First-principles data

At the optB88-vdW level, V2W2CN3 in Pmm2 (biaxial ε∥ = +1%, (001) plane) shows an average DOS within approximately ±0.2 eV of the Fermi level of 0.317 states/eV per atom, an E(ε) − E(0) of 4.568 meV atom⁻¹ and a half-trace of the in-plane stress tensor (compression negative) of 7.592 GPa.
At the SCAN level, CoPdNiSi6 in Imm2 shows a calculated electronic band gap of 0.00 eV.
At the PET-OMAD-S (machine-learned potential) level, MgCdZn2Te4 in Cm (biaxial ε∥ = -0.75%, (001) plane) shows an E(ε) − E(0) of 0.636 meV atom⁻¹ and a half-trace of the in-plane stress tensor (compression negative) of -0.449 GPa.
According to DFT-PBE, Ba2ZrSnO6 in Fm-3m has an average volume per atom of 14.9 Å3/atom.
According to DFT (LDA), BN in P-6m2 (biaxial ε∥ = -1.6%, (0001) plane) has a calculated lowest direct bandgap of 4.399 eV. Experiment gives BN (hexagonal layered, P63/mmc) a smallest direct gap of 6.36 eV (film, 300 K, photocurrent excitation spectroscopy).
According to DFT-PBEsol, ScAlN2 in I41/amd (biaxial ε∥ = +0.8%, (001) plane) has an average volume per atom of 10.0 Å3/atom.
At the rev-vdW-DF2 level, PdAsSe in Immm (at 10 GPa) shows an average DOS within approximately ±0.2 eV of the Fermi level of 0.525 states/eV per atom.
At the DFT-PBE level, Cr3FeCo3B7 in Cmcm shows a heat of formation of -0.33 eV/atom.
At the DFT-PBE level, PrMnPb2 in P-62m shows an average volume per atom of 28.4 Å3/atom.
At the DFT-PBEsol level, In2AlAs2Sb in Imm2 shows a lowest q = 0 optical phonon frequency ν_opt (minus sign if imaginary) of 43.47 1/cm.
At the WC level, Co2ZrSi2 in I4/mmm (-2.25% uniaxial strain along [110], other dimensions held) shows an average DOS within approximately ±0.2 eV of the Fermi level of 0.467 states/eV per atom.
According to DFT-PBEsol, InGa3Al2P2As4 in P1 (-2% axial strain in the [100] direction) has a lattice parameter a of 6.788 angstrom, a unit cell dimension b of 6.914 angstrom, a c lattice constant of 6.966 angstrom, a ρ_calc of 4.560 g/cm3, a mean nearest-neighbour distance of 2.401 angstrom and a minimum first-shell distance around As of 2.419 angstrom.